r2SCAN gives Li3GaF6 (C2/c) an atomic volume of 10.0 Å³ per atom. As measured, it has a volume of 10.22 Å³/atom (293 K, diffraction).
r2SCAN gives PtPdZr2 (Pmn21) an atomic volume of 19.1 Å³ per atom.
r2SCAN+rVV10 predicts that TiBaSe3 (P63/mmc) has a ⟨q_Bader⟩(Ba) of 1.52 e, a ⟨q_Bader⟩(Ti) of 1.70 e and a ⟨q_Bader⟩(Se) of -1.07 e.
r2SCAN predicts that MoCrRh4 (Amm2) has an ωp of 3.71 eV, a root mean square (RMS) electron velocity on the Fermi surface of 2.90 ×10⁵ m/s, a ρλ of 11.5 ×10⁻¹⁶ Ω m², a plasma frequency along the direction where it is lowest of 2.42 eV, a highest plasma frequency ωp in any direction of 5.02 eV and a figure of merit ρλ along the optimal transport axis of 7.09 ×10⁻¹⁶ Ω m².
r2SCAN+rVV10 predicts that La5Te5S2 (C2/m) has a mean La Bader volume of 23.4 Å^3, a mean Te Bader volume of 43.1 Å^3 and a mean S Bader volume of 33.1 Å^3.
r2SCAN gives NiSr (Cmcm) a volume-specific absorption cross-section σ_abs/V of a small sphere in H₂O (400–700 nm) of 18 μm²/μm³ and a volume-specific absorption cross-section σ_abs/V of a small sphere in H₂O (700–1350 nm) of 7.7 μm²/μm³.
r2SCAN+U+rVV10 predicts that FeKBr3 (Pnma) has a bulk modulus of 25 GPa.
r2SCAN predicts that Ba3Mg7Ag4 (C2/m) has a Ba 5p orbital occupancy per atom of 6.0, a Ba 5p-band center vs. EF (occupied states) of -13.99 eV, an Ag 4d orbital occupancy per atom of 9.9 and an Ag 4d-band center vs. EF (occupied states) of -5.08 eV.
r2SCAN predicts that AgPd3Ca4 (Pmm2) has an imaginary dielectric function ε2 (interband only) at 0.5 eV of 15, an imaginary dielectric function ε2 (interband only) at 0.75 eV of 28, an imaginary dielectric function ε2 (interband only) at 1 eV of 31, an imaginary dielectric function ε2 (interband only) at 1.25 eV of 25, an imaginary dielectric function ε2 (interband only) at 1.5 eV of 22 and an imaginary dielectric function ε2 (interband only) at 2 eV of 12.
r2SCAN gives CaNiZnSi2 (I-4m2) a reflectance trough wavelength of 680 nm and a reflectance at the local minimum of the reflection spectrum of 31 %.
r2SCAN gives Al3Cu2NiSc2Y (Amm2) an imaginary dielectric function ε2 (interband only) at 3 eV of 11 and an imaginary dielectric function ε2 (interband only) at 5 eV of 8.0.
r2SCAN + spin-orbit coupling predicts that SnBaRb2Se4 (I-42m) has a VB split-off energy of 0.17 eV, a valence-band spin splitting of 9 meV, a valence-band spin-splitting coefficient α of 0.13 eV Å and a conduction-electron spin splitting of 0.00 meV.